Simulation summary

HfN (Fm-3m), lattice fixed to that of InN by PET-OMAD-S (machine-learned potential) => incompressibility 165 GPa; vs experiment: unstrained HfN (Fm-3m): bulk modulus 260 GPa
Ni<sub>2</sub>Ca (Fd-3m), lattice fixed to that of CaPd<sub>2</sub> by PET-OMat-S (machine-learned potential) => incompressibility 16 GPa
MoTe2, sheet by PBE => lowest zone-center optical phonon frequency (negative if imaginary) 114.2 1/cm
YSiGeNbO<sub>8</sub> (I-4m2) by r²SCAN => formation energy per atom -2.85 eV/atom
Al<sub>3</sub>YN<sub>4</sub> (C2/m), lattice fixed to that of YSc<sub>3</sub>N<sub>4</sub> by PBEsol => direction-averaged hole mass m<sub>h</sub> (harmonic mean) 0.310 m_0
HfTiVN3 (P3m1), on the lattice of HfTiNbN3 by r²SCAN => DOS near E<sub>F</sub> (about ±0.2 eV) 0.494 states/eV per atom
Ga2AlP3 (P3m1), +2.4% uniaxial strain along [1-100] by PBE => theoretical band-gap energy 1.49 eV
NbSiC2 (Pm), +3.6% biaxial strain in the (001) plane by SCAN (remark: doubtful: the average over energy may be far from the value at the Fermi level itself, and can even change the other way) => DOS near E<sub>F</sub> (about ±0.4 eV) 0.297 states/eV per atom
TiZrHf<sub>2</sub>N<sub>4</sub> (Cm), (010)-plane biaxial strain: +1.5% by PBEsol => a 10.56 Å, b lattice parameter 3.114 Å, unit-cell parameter c 5.544 Å, ρ<sub>calc</sub> 10.21 g/cc, average distance from each atom to its closest neighbor 2.209 Å, shortest Hf nearest-neighbour distance 2.202 Å
SbGaPAs (R3m) by PBEsol => ρ<sub>calc</sub> 4.647 g/cc, average distance from each atom to its closest neighbor 2.464 Å, a 3.907 Å, unit-cell parameter c 24.11 Å, ⟨d<sub>NN</sub>⟩ (Sb site, 4-fold coordination) 2.837 Å
Ca<sub>2</sub>SbTaO<sub>6</sub> (I4/m) by MACE-MPA-0 (machine-learned potential) => V/N 14.0 Å³/atom
SrN2 (I4/mmm) by r²SCAN => V/N 15.2 Å³/atom
PbAgSi (P6<sub>3</sub>/mmc) by r²SCAN => ρ<sub>calc</sub> 8.729 g/cc, average distance from each atom to its closest neighbor 2.920 Å, a 5.081 Å, unit-cell parameter c 5.839 Å, ⟨d<sub>NN</sub>⟩ (Ag site, 14-fold coordination) 3.226 Å
Sn<sub>2</sub>Al<sub>2</sub>O<sub>7</sub> (C2/m) by MACE-MPA-0 (machine-learned potential) => formation energy per atom -2.14 eV/atom
hexagonal Lu<sub>2</sub>O<sub>3</sub>, lattice fixed to that of Y<sub>2</sub>O<sub>3</sub> by PBEsol => static relative permittivity 31.5; vs experiment: unstrained Lu2O3 (Ia-3): static permittivity 12.9 (polycrystal, 298 K)
ordered Mg<sub>0.25</sub>Cd<sub>0.75</sub>S (R3m), +1.6% [0001] uniaxial strain by PBEsol (remark: doubtful: the differences between the cells may be largely numerical noise or rounding) => electron effective mass m* 0.15 m_0